Experimentally, bulk CuInSe2 (chalcopyrite, I-42d) has a band gap of 1.0 eV (298 K). At the HSE06 hybrid DFT level, the (1 1 0) face of chalcopyrite CuInSe2 (6.1 Å film) shows a calculated smallest direct gap of 1.858 eV.
In experiments on TlInS2 (layered, C2/c), the band gap is 2.28 eV (fundamental absorption edge). At the GGA-PBE level, TlInS2-II shows a calculated bandgap energy of 0.47 eV.
According to r2SCAN meta-GGA, a neutral H interstitial in MgZn7O8 [P3m1] (48-atom cell) (remark: doubtful) has a calculated largest spacing between adjacent energy levels near the Fermi level of 1.093 eV.
At the PBE+D3(BJ) level, a neutral Te-on-Bi antisite defect (site 2 of 3) in a sheet of Bi3SbSe2Te4 (20-atom cell) (remark: doubtful) shows a work function Φ of 4.70 eV.
At the GGA-PBE level, a neutral vacant Ti site in hexagonal TiB2 (24-atom cell, B-rich) shows an E_f of 2.30 eV.
At the GGA-PBEsol level, a substitutional Cd impurity at the Ga site in Li2GaAlO4 [C2/m, no. 12] (1 in 4) shows a total magnetization of the cell of 1 Bohr magnetons and a highest spin magnetic moment among all atomic sites of 0.129 Bohr magnetons.
According to rVV10, a substitutional Sb impurity at the Te site (next to 3 W) in WMoTe4 [P-6m2, no. 187] (1 in 16) has a unit-cell parameter a of 3.611 angstrom, a lattice parameter c of 14.00 angstrom, an average of the 3 shortest interatomic distances from the doping site of 2.779 angstrom and a change in average atomic volume of -1.015 %.
According to GGA-PBEsol, the (1 0 0) face of RuFe2 [Fmmm, no. 69] (4.3 Å film) has a DOS within ~0.2 eV of E_F of 1.686 states/eV per atom, a spin polarization P close to the Fermi level of -10.10 % and a highest spin magnetic moment among all atomic sites of 3.030 Bohr magnetons.